Calculated properties

DFT-HSE06 run on Li₂B₂Se₅ (#15) finished: calculated lowest direct bandgap = 2.71 eV
r2SCAN+rVV10 run on BaPo2 (I4/mcm) finished: cell volume per atom = 41.5 A^3/atom
DFT-PBE run on FeOF (Pmn21) finished: heat of formation = -1.70 eV atom⁻¹
DFT-HSE06 run on HgIBr (#33) finished: calculated VBM–CBM gap = 2.62 eV; vs measured: HgIBr (alloy, Cmc21): band gap 2.7 eV (approximate absorption edge from UV-vis diffuse reflectance)
DFT-PBE run on L12 Al₃Sc finished: cell volume per atom = 17.3 A^3/atom
DFT-r2SCAN run on Rb2BaHfGe2O8 (P-3m1) finished: density = 5.79 g/cm³, crystal binding energy relative to isolated atoms = 5.37 eV atom⁻¹
r2SCAN+rVV10 run on thallium aluminum chromium fluoride TlAlCrF₇ (#2) finished: heat of formation = -3.23 eV atom⁻¹
r2SCAN+rVV10 run on potassium gold phosphide K₅AuP₂ (#194) finished: heat of formation = -0.49 eV atom⁻¹
r2SCAN+rVV10 run on LiTlTe (Cmcm) finished: magnetic moment = 0.00 μB/atom
DFT-PBE run on Y-Cu-Sn compound YCuSn (#216) finished: density = 6.60 g/cm³, crystal binding energy relative to isolated atoms = 4.25 eV atom⁻¹, electronic density of states at the Fermi level N(E_F) = 0.15 per eV per atom
r2SCAN+rVV10 run on Co₃Li₃Te₂O₁₂ (#2) (remark: the magnetic order is undecided) finished: maximum atomic magnetic moment μ_max = 2.90 μB, spontaneous magnetization = 0.24 T, ferromagnetic stabilization energy relative to the lowest competing magnetic order = 0.0 meV per magnetic atom
DFT-r2SCAN run on InBa₂BSe₅ (#6) finished: heat of formation = -1.36 eV atom⁻¹
DFT-PBE run on Be3SiB2 (Pn-3m) finished: bulk modulus B = 162 GPa
r2SCAN+rVV10 run on KCaBi (P4/nmm) finished: cell volume per atom = 40.0 A^3/atom
DFT-HSE06 run on Li3MnFe2F12 (I41md) finished: maximum atomic magnetic moment μ_max = 4.06 μB, spontaneous magnetization = 0.00 T, ferromagnetic stabilization energy relative to the lowest competing magnetic order = -34 meV per magnetic atom
r2SCAN+rVV10 run on 2-MnP₄ (#2) finished: bulk modulus B = 147 GPa
DFT-HSE06 run on rubidium mercury nickel chloride Rb₂HgNiCl₆ (#139) finished: calculated VBM–CBM gap = 2.07 eV
DFT-r2SCAN run on Ba₂BN₂Br (#166) finished: calculated VBM–CBM gap = 2.64 eV
DFT-r2SCAN run on NiCoMn2Se4 (P1) (remark: the magnetic order is undecided) finished: magnetic moment = 0.62 μB/atom
r2SCAN+U run on Co2SiO4 (I-42d) finished: heat of formation = -2.06 eV atom⁻¹; vs measured: Co2SiO4 (Pnma): formation enthalpy -1408 kJ/mol (298 K)
r2SCAN+U run on lithium iron vanadium oxide LiFeVO₄ (#63) finished: cell volume per atom = 11.0 A^3/atom
DFT-HSE06 run on barium bismuth niobium nitride Ba₂BiNbN₂ (#11) finished: calculated lowest direct bandgap = 1.61 eV
DFT-r2SCAN run on Sr2CoFeO6 (P4/mmm) finished: heat of formation = -2.12 eV atom⁻¹
DFT-r2SCAN run on Ca2ThMn4Si4 (I4/mmm) finished: heat of formation = -0.56 eV atom⁻¹